Simulation summary

When IrSrBaO<sub>4</sub> (I4mm) (+1.5% shear strain between [110] and [001]) is calculated with DFT (PBEsol), the average nearest-neighbor distance ⟨d<sub>NN</sub>⟩ is 2.152 angstrom, the min. Ba–1NN distance is 2.505 angstrom and the first-shell Ba bond distance (max.) is 2.852 angstrom.

When AlScYLaO<sub>6</sub> (I-4) (on the lattice of LaBiScAlO6) is calculated with DFT (PBEsol), the calculated VBM–CBM gap is 3.4 eV.

When Fe<sub>6</sub>TaSi<sub>6</sub> (P6/mmm) is calculated with DFT (PBE) (remark: not the ground state), the E<sub>f</sub> is -0.4 eV atom⁻¹.

We ran PBE+U on NiO (R-3m) and found that its G<sub>VRH</sub> is 100.0 GPa, its VRH Young's modulus is 255.4 GPa, its C<sub>11</sub> is 328.3 GPa, its C<sub>12</sub> is 122.3 GPa, its C<sub>13</sub> is 128.5 GPa and its C<sub>33</sub> is 302.1 GPa. In the lab, it shows a shear modulus of 90.77 GPa (298 K, Voigt-Reuss-Hill average of measured pseudocubic elastic constants) and a Young's modulus of 231.9 GPa (single crystal, 298 K, Voigt-Reuss-Hill average of measured pseudocubic elastic constants).

When IrRu (P-6m2) (-1% biaxial strain in the (0001) plane) is calculated with DFT (PBEsol), the ε<sub>zz</sub> (z normal to the (0001) plane) is 0.561 %.

When a 2D slab of TlI (+3% biaxial strain in its plane) is calculated with r2SCAN+rVV10, the EA is 2.4 eV.

When RuHfPb<sub>2</sub>O<sub>6</sub> (I4/m) (+2.4% biaxial strain in the (110) plane) is calculated with HSE03, the maximum site-projected spin moment is 1.554 μB.

We ran DFT (PBEsol) on CoGe (R-3m) and found that its lattice constant a is 2.791 angstrom, its lattice constant c is 10.97 angstrom, its D<sub>calc</sub> is 8.859 g/cm³, its average nearest-neighbor distance ⟨d<sub>NN</sub>⟩ is 2.437 angstrom, its min. Ge–1NN distance is 2.437 angstrom and its first-shell Ge bond distance (max.) is 2.437 angstrom. In the lab, CoGe (Ni3Sn4 type, C2/m) shows a density of 8.24 g/cm³ (pycnometric).